formula, space group, case, experiment, theory, result
BaPdO3, P63mc, -2.4% uniaxial strain along [11-20], -, B3PW91, calculated minimum direct energy gap 3.752 eV
orthorhombic AsNO, I212121, lattice fixed to that of PNO, -, HSE06, calculated minimum direct energy gap 5.012 eV
rhombohedral P, R-3m, pressure: 2 GPa, "P (black phosphorus, Cmce) at ambient pressure: band gap 0.36 eV (powder, microwave conductivity)", HSE06+D3, calculated minimum direct energy gap 3.030 eV
triclinic SnPbCl4, P-1, -, -, HSE06, calculated minimum direct energy gap 3.959 eV
RbLuTe2, R-3m, -, -, AM05, calculated minimum direct energy gap 2.096 eV
cubic ordered Cs0.5Rb0.5VN2, F-43m, uniaxial [110] strain of -1%, -, PBEsol, calculated minimum direct energy gap 0.568 eV
monoclinic NaLiZrSe3, C2/m, +1.6% (001) biaxial strain, -, MS0, calculated minimum direct energy gap 1.841 eV
rhombohedral KNbO3, R3m, -, -, LDA, calculated minimum direct energy gap 2.727 eV
Ba2NCl, R-3m, -, -, optB88-vdW, calculated minimum direct energy gap 1.022 eV
ZrGeO4, Cmmm, +1.5% biaxial strain in the (001) plane, -, HSE06, calculated minimum direct energy gap 3.077 eV; ΔE vs. the undeformed cell 5.636 meV/atom; average of the two in-plane principal stresses (tension taken as positive) 5.534 GPa
Sb2SO6, C2/c, -, -, HSE06, calculated minimum direct energy gap 4.535 eV
ottemannite (Sn2S3), Pnma, uniaxial [010] strain of +1.5%, -, r²SCAN+rVV10, calculated minimum direct energy gap 1.134 eV